Computed values

Q: What does r2SCAN+SOC give for the (100) surface of ScAgTe2 (P-421m) (13.4 Å film) (remark: doubtful: it includes the strain energy of another functional's geometry)?
A: The surface formation energy is 0.41 J m⁻².

Q: What does HSE06 give for BaCaZnBi2(100) surface (Cmc21) (4.8 Å slab)?
A: The ionization potential is 3.53 eV.

Task: estimate the HSEsol result for Ti8Ta (I4/mmm).
Answer: theoretical VBM–CBM gap 0.00 eV

Q: What does LDA give for AuAgGe4P4 (P2/c)?
A: The theoretical VBM–CBM gap is 0.00 eV.

Task: estimate the HSE06 result for Zr5Se4(110) surface (I4/m) (7.3 Å slab) (remark: doubtful: it includes the strain energy of another functional's geometry).
Answer: surface formation energy 0.51 J m⁻²

Q: What does PBEsol give for Ag2HgGeS3Te(010) surface (Cm) (8.0 Å slab)?
A: The surface formation energy is 0.27 J m⁻².

Task: estimate the r2SCAN+rVV10 result for Pb2FeTaO6(100) surface (I4/m) (5.6 Å slab) (remark: not the ground state).
Answer: total magnetic moment per atom 0.50 μB/atom

Task: estimate the r2SCAN result for a Cd substitutional on In (Cd_In) in a sheet of InGeS3 (sublattice concentration 1/8).
Answer: unit-cell parameter a 6.329 Å, geometric thickness (center to center of the outermost atoms) 3.444 Å, mean dopant–neighbour distance over the 6 closest atoms 2.738 Å and per-atom area change ΔA/A_0 0.214 %

Task: estimate the rVV10 result for LaFeSi2 (Cmcm).
Answer: near-Fermi-level density of states (DOS, window half-width ≈ 0.2 eV) 0.564 states/eV per atom

Task: estimate the HSE06 result for a neutral As vacancy in Ga4NP2As (P-4m2) (32-atom cell).
Answer: theoretical largest gap near E_F 0.321 eV and theoretical E_gap (HOMO-LUMO) 0.000 eV

Q: What does LDA give for In4GaAs4Sb(010) surface (Cm) (6.5 Å slab)?
A: The conduction band minimum below the vacuum level is 4.61 eV.

Q: What does PBEsol give for a neutral Si vacancy (next to 3 Hf and 3 Mo) in Hf3MoC2Si2 (P3m1) (32-atom cell)?
A: The near-Fermi-level density of states (DOS, window half-width ≈ 0.4 eV) is 0.361 states/eV per atom.

Task: estimate the BEEF-vdW result for a neutral Nb vacancy (5-fold site) in Nb6Si5 (C2/c) (44-atom cell, Si-rich) (remark: doubtful: it includes the strain energy of another functional's geometry).
Answer: formation energy E_f 1.46 eV

Task: estimate the HSE12 result for RbCo2Se2 (I4/mmm) (remark: doubtful: the cells may be in different spin or electronic states, so their differences needn't come from the stated change).
Answer: largest atomic spin magnetic moment 2.316 μB
In experiments on it, the ordered moment is 0.59 μB (single crystal, for Co, SQUID-VSM magnetisation).

Q: What does r2SCAN give for PtCuAl4(100) surface (C2/m) (13.4 Å slab)?
A: The mean nearest-neighbour distance is 2.480 Å, the height difference between the highest and lowest nuclei in the film is 11.34 Å and the closest atom–atom distance is 2.431 Å.

Task: estimate the r2SCAN result for Be2SnSiSb4 (I-4).
Answer: theoretical VBM–CBM gap 0.23 eV